compound, space group, case, functional, result, experiment
Mg2K2Si2O7, "P-31m, #162", at 3 GPa, SevenNet-0+D3(BJ) (machine-learned potential), lowest optical phonon at the zone centre (negative if imaginary) 144.4 cm⁻¹, -
D022 Al3Ta, -, -, PBEsol+SOC, volume 15.6 Å³ per atom, "volume = 15.75 Å³/atom (293 K, diffraction)"